DFT results

CsKS3 (Cmc21) | DFT-HSE06 | calculated least direct gap: 2.62 eV
ScMoGe (I4/mmm) | DFT-r2SCAN | shear modulus: 42 GPa | Young's modulus: 114 GPa
Li3CrO4(OH) (R3m) | r2SCAN+rVV10 | magnetic moment: 0.0 μB per atom
HfCoSi (Pnma) | PBEsol+DMFT at 600 K with a fixed double counting, paramagnetic | paramagnet's gap by DMFT: 0.0 eV | mass enhancement by DMFT: 1.2 | electronic heat capacity coefficient γ by DMFT, per formula unit: 7.2 mJ/(mol K²) | largest instantaneous local moment along one axis by DMFT: 1.41 μB | paramagnet's largest lasting local moment along one axis by DMFT: 0.2 μB
Cs$_{2}$CoPdF$_{6}$ (P4/mmm, No. 123) | r2SCAN+U fit to orders, Monte Carlo | Néel temperature by the fit to orders: 382 K
La$_{3}$SiBi$_{2}$ (Cmcm, No. 63) | DFT-r2SCAN | magnetic moment: 0.1 μB per atom
CsCu$_{2}$NbSe$_{4}$ (Ama2, No. 40) | r2SCAN+rVV10 | energy to give off solid Se: 0.89 eV per Se atom | mass that the first step gives off as Se: 15.7 %
Ca$_{2}$Ir$_{2}$Ge (Immm, No. 71) | DFT-PBE | formation energy: -0.6 eV per atom
CsC8P (C2/m) | a learned potential, on a structure that the potential relaxed and DFT didn't | volume by a learned potential, on a structure that it relaxed and DFT didn't: 14.25 Å³ per atom | formation energy by a learned potential, on a structure that it relaxed and DFT didn't: -0.022 eV per atom | energy above rivals by a learned potential, on a structure that it relaxed and DFT didn't: 92 meV per atom
Y$_{6}$Ni$_{2}$Pb (Immm, No. 71) | DFT-r2SCAN (remark: the magnetic order is undecided) | magnetic moment: 0.1 μB per atom
elpasolite BiNaRb$_2$F$_6$ | DFT-PBE | density: 4.43 g/cm³ | energy above competing phases: -11 meV/atom | cohesive energy: 3.85 eV/atom
BaCd2P2 (P-3m1) | DFT-HSE06 | calculated least direct gap: 1.48 eV; vs lab value: band gap = 1.46 eV (powder, photoluminescence)
BaMn$_{4}$O$_{8}$ (I4/m, No. 87) | DFT-r2SCAN | volume: 11 Å³ per atom
pyrochlore calcium pyroniobate | DFT-r2SCAN | formation energy: -3.2 eV per atom; vs lab value: Ca2Nb2O7 (P21): formation enthalpy = -3346 kJ/mol (298.15 K)
K2Y2ZnO5 (P3m1) | DFT-HSE06 | calculated band gap: 4.1 eV
Mn$_{3}$RhB (P4mm, No. 99), spin-unpolarized | DFT-PBE | density: 8.33 g/cm³ | cohesive energy: 4.59 eV/atom | states at Fermi level: 1.15 per eV per atom
Tl$_{2}$SiSe$_{3}$ (P$\bar{1}$, No. 2) | HSEsol | volume: 28 Å³ per atom
NaCaP (F$\bar{4}$3m, No. 216) | r2SCAN+rVV10 | formation energy: -1.0 eV per atom
MnAuF$_{6}$ (I4/mmm, No. 139) | r2SCAN+U | formation energy: -1.9 eV per atom
Rb$_{2}$CO$_{3}$ (rubidium carbonate) (Pnma, No. 62) | r2SCAN+rVV10 | density: 3.72 g/cm³ | energy above competing phases: -288 meV/atom | cohesive energy: 4.91 eV/atom; vs lab value: Rb2CO3 (P21/c): density = 3.47 g/cm³
Eu(OH)3 (P63/m) | DFT-r2SCAN | density: 5.28 g/cm³ | energy above competing phases: -10 meV/atom | cohesive energy: 4.36 eV/atom; vs lab value: density = 5.37 g/cm³
CsAuF$_{3}$ (I4/mcm, No. 140) | r2SCAN+rVV10 | density: 6.73 g/cm³ | energy above competing phases: 66 meV/atom | cohesive energy: 3.37 eV/atom
VF$_{4}$ (vanadium tetrafluoride) (Ima2, No. 46) | r2SCAN+U | volume: 18 Å³ per atom; vs lab value: VF4 (P21/c): volume = 12.83 Å³/atom (diffraction)
Cs$_{2}$CuAuO$_{2}$ (Imm2, No. 44) | DFT-r2SCAN | magnetic moment: 0.0 μB per atom